First-principles data

We ran rev-vdW-DF2 on tetragonal CdGeS2 in #140 and found that its formation energy is -0.18 eV per atom.

We ran PBE on tetragonal ordered Hf0.25Zr0.75O2 in #115 ((001) biaxial strain, ε = +0.8%) and found that its volume is 11.6 Å³ per atom.

When Zn2SeTe in P3m1 is calculated with PET-OMat-S+D3(BJ) (machine-learned potential), the shear modulus (Hill average) is 21.35 GPa, the Young's modulus (Hill average) is 56.59 GPa, the energy relative to the P-4m2 structure is 9.21 meV/atom, the Poisson's ratio (Hill average) is 0.326, the longitudinal speed of sound in a polycrystal is 3.874 km/s and the transverse speed of sound in a polycrystal is 1.970 km/s.

We ran LAK on tetragonal In4SbBi3 in #107 and found that its density of states within about 0.4 eV of the Fermi level is 0.277 states/eV per atom.

We ran PBEsol on Ba3HfZr2O9 in Cmmm (-3% biaxial strain in the (001) plane) (remark: doubtful) and found that its hole mass (harmonic mean over directions) is 1.157 m_e.

When trigonal lead tin selenide (Pb2SnSe3) in #164 is calculated with SevenNet-0 (machine-learned potential), the shear modulus (Hill average) is 18.41 GPa, the Young's modulus (Hill average) is 48.22 GPa, the elastic constant C11 is 66.71 GPa, the elastic constant C12 is 25.26 GPa, the elastic constant C13 is 35.67 GPa and the elastic constant C33 is 53.56 GPa.

When tetragonal indium gold oxide (InAuO) in #123 is calculated with PBEsol, the lowest optical phonon at the zone centre (negative if imaginary) is -49.47 cm⁻¹.

When CuPt-ordered Ga0.5Al0.5As in #160 is calculated with HSE06@PBE, the theoretical band gap is 1.36 eV.

We ran HSE06 on tetragonal ordered GaP0.5As0.5 in #115 and found that its theoretical band gap is 1.70 eV. Experimentally, GaP0.5As0.5 (alloy, F-43m) has a band gap of 2.0 eV (300 K).

When L12 TiPt3 ((110) biaxial strain, ε = +1%) is calculated with WC, the mean Fermi velocity is 2.740 10⁵ m/s.

We ran PBE on trigonal BeCd2S2Se in #156 and found that its volume is 23.1 Å³ per atom.

When Ta4WCN4 in P3m1 is calculated with LDA, the density of states within about 0.2 eV of the Fermi level is 0.208 states/eV per atom.

When Sn2TeS in P4/mmm is calculated with PET-OMat-S (machine-learned potential), the elastic constant C44 is 9.46 GPa, the Poisson's ratio (Hill average) is 0.305, the longitudinal speed of sound in a polycrystal is 3.613 km/s, the transverse speed of sound in a polycrystal is 1.913 km/s and the elastic Debye temperature is 206.6 K.

We ran PBE+D3(BJ) on ZrCl4 in P2/c (-1.2% biaxial strain in the (001) plane) and found that its lowest optical phonon at the zone centre (negative if imaginary) is 46.76 cm⁻¹, its mean electronic relative permittivity is 3.438 and its long-wavelength refractive index (mean over directions) is 1.854.

We ran MACE-MPA-0 (machine-learned potential) on tetragonal intermetallic HfZrCu in #107 and found that its volume is 19.2 Å³ per atom.

We ran PBE on GeSiN2O in P21 (+2% biaxial strain in the (100) plane) (remark: doubtful) and found that its longest distance from O to its first shell of neighbours is 1.782 Å.